According to PET-OMat-S (machine-learned potential), Au3Cu5Sn8 (space group Pm) has an arithmetic mean of the Voigt and Reuss shear moduli of 25.72 GPa, a Young's modulus (Voigt–Reuss–Hill average) of 69.09 GPa, a Poisson's ratio (Voigt–Reuss–Hill average) of 0.343, a speed of sound (longitudinal, polycrystalline) of 3.430 km s⁻¹, a transverse acoustic velocity vT in polycrystalline form of 1.676 km s⁻¹ and an elastic Debye temperature θD of 203.0 K. According to SevenNet-l3i5 (machine-learned potential), HfSi5Ge6 (space group Cm, No. 8) has an arithmetic mean of the Voigt and Reuss shear moduli of 24.95 GPa, a Young's modulus (Voigt–Reuss–Hill average) of 66.49 GPa, a Poisson's ratio (Voigt–Reuss–Hill average) of 0.332, a speed of sound (longitudinal, polycrystalline) of 4.515 km s⁻¹, a transverse acoustic velocity vT in polycrystalline form of 2.263 km s⁻¹ and an elastic Debye temperature θD of 272.1 K. According to SevenNet-0 (machine-learned potential), RuPdTi2Ge4 (space group Pm) has an arithmetic mean of the Voigt and Reuss shear moduli of 33.06 GPa, a Young's modulus (Voigt–Reuss–Hill average) of 91.76 GPa, a Poisson's ratio (Voigt–Reuss–Hill average) of 0.388, a speed of sound (longitudinal, polycrystalline) of 4.875 km s⁻¹, a transverse acoustic velocity vT in polycrystalline form of 2.086 km s⁻¹ and an elastic Debye temperature θD of 277.2 K. At the MACE-MPA-0 (machine-learned potential) level, Lu2Si2O7 (space group Fd-3m, No. 227) shows an arithmetic mean of the Voigt and Reuss shear moduli of 119.8 GPa, a Young's modulus (Voigt–Reuss–Hill average) of 305.0 GPa, an elastic tensor component C11 of 429.6 GPa, an elastic tensor component C12 of 121.2 GPa, an elastic tensor component C44 of 101.1 GPa and a Poisson's ratio (Voigt–Reuss–Hill average) of 0.273. Experiment gives Lu2Si2O7 (beta (type C), C2/m) a Young's modulus of 198 GPa (ceramic, 300 K, nanoindentation). According to DFT (PBEsol), hexagonal ZnTe (space group P6_3mc, No. 186) has an arithmetic mean of the Voigt and Reuss shear moduli of 23.71 GPa, a Young's modulus (Voigt–Reuss–Hill average) of 61.49 GPa, an elastic tensor component C11 of 84.47 GPa, an elastic tensor component C12 of 37.57 GPa and an elastic tensor component C13 of 27.37 GPa. In experiments on ZnTe (F-43m), the shear modulus is 23.5 GPa and the Young's modulus is 61.1 GPa. According to SevenNet-0 (machine-learned potential), BaGaBO3F2 (space group P-62c, No. 190) has an arithmetic mean of the Voigt and Reuss shear moduli of 31.80 GPa, a Young's modulus (Voigt–Reuss–Hill average) of 81.91 GPa, an elastic tensor component C11 of 141.6 GPa, an elastic tensor component C12 of 71.17 GPa, an elastic tensor component C13 of 33.32 GPa and an elastic tensor component C33 of 71.94 GPa. At the PET-OMAD-S (machine-learned potential) level, VMoN2 (space group R-3m, No. 166) shows an arithmetic mean of the Voigt and Reuss shear moduli of 82.41 GPa, a Young's modulus (Voigt–Reuss–Hill average) of 227.7 GPa, an elastic tensor component C11 of 440.7 GPa, an elastic tensor component C12 of 205.2 GPa, an elastic tensor component C13 of 303.3 GPa and an elastic tensor component C33 of 387.3 GPa. According to DFT (PBE), cubic perovskite CsGeI3 has an arithmetic mean of the Voigt and Reuss shear moduli of 10.81 GPa, a Young's modulus (Voigt–Reuss–Hill average) of 26.96 GPa, an elastic tensor component C11 of 38.67 GPa, an elastic tensor component C12 of 7.37 GPa and an elastic tensor component C44 of 8.40 GPa. At the DFT-LDA level, rhombohedral NaAsF6 (remark: doubtful: the cell is unstable against strain in DFT) shows an arithmetic mean of the Voigt and Reuss shear moduli of 14.11 GPa, a Young's modulus (Voigt–Reuss–Hill average) of 37.98 GPa, an elastic tensor component C11 of 56.43 GPa, an elastic tensor component C12 of 32.73 GPa, an elastic tensor component C13 of 28.05 GPa and an elastic tensor component C33 of 81.99 GPa. According to DFT (PBE), GaAl2SbAs2 (space group P3m1, No. 156) has an arithmetic mean of the Voigt and Reuss shear moduli of 33.65 GPa, a Young's modulus (Voigt–Reuss–Hill average) of 84.27 GPa, an elastic tensor component C11 of 105.0 GPa, an elastic tensor component C12 of 34.80 GPa, an elastic tensor component C13 of 28.12 GPa and an elastic tensor component C33 of 117.6 GPa. At the MACE-MPA-0 (machine-learned potential) level, NaLaRu2O6 (space group P4/mmm, No. 123) shows an arithmetic mean of the Voigt and Reuss shear moduli of 47.36 GPa, a Young's modulus (Voigt–Reuss–Hill average) of 130.2 GPa, an elastic tensor component C11 of 235.4 GPa, an elastic tensor component C12 of 126.6 GPa, an elastic tensor component C13 of 141.2 GPa and an elastic tensor component C33 of 268.3 GPa. At the DFT (PBE) level, SnSiO4 (space group Cmmm, No. 65) shows an arithmetic mean of the Voigt and Reuss shear moduli of 122.3 GPa, a Young's modulus (Voigt–Reuss–Hill average) of 309.9 GPa, a Poisson's ratio (Voigt–Reuss–Hill average) of 0.267, a speed of sound (longitudinal, polycrystalline) of 8.214 km s⁻¹ and a transverse acoustic velocity vT in polycrystalline form of 4.628 km s⁻¹. According to DFT (PBE), PbSO4 (space group Pmn2_1, No. 31) has an arithmetic mean of the Voigt and Reuss shear moduli of 16.88 GPa, a Young's modulus (Voigt–Reuss–Hill average) of 42.90 GPa, a Poisson's ratio (Voigt–Reuss–Hill average) of 0.270, a speed of sound (longitudinal, polycrystalline) of 3.180 km s⁻¹ and a transverse acoustic velocity vT in polycrystalline form of 1.784 km s⁻¹. According to EAM (force field), PtCuAl (space group F-43m, No. 216) has an arithmetic mean of the Voigt and Reuss shear moduli of 7.25 GPa, a Young's modulus (Voigt–Reuss–Hill average) of 21.37 GPa, an elastic tensor component C11 of 171.1 GPa, an elastic tensor component C12 of 117.6 GPa, an elastic tensor component C44 of 1.73 GPa and a Poisson's ratio (Voigt–Reuss–Hill average) of 0.474. According to PET-OMat-S (machine-learned potential), MoSiC2 (space group P63mc) has an arithmetic mean of the Voigt and Reuss shear moduli of 70.35 GPa, a Young's modulus (Voigt–Reuss–Hill average) of 189.1 GPa, an elastic tensor component C11 of 283.2 GPa, an elastic tensor component C12 of 156.2 GPa, an elastic tensor component C13 of 137.4 GPa and an elastic tensor component C33 of 408.2 GPa. At the PBE+D3(BJ) level, InTe (space group C2/m, No. 12) shows an arithmetic mean of the Voigt and Reuss shear moduli of 16.84 GPa, a Young's modulus (Voigt–Reuss–Hill average) of 42.62 GPa and a Poisson's ratio (Voigt–Reuss–Hill average) of 0.265.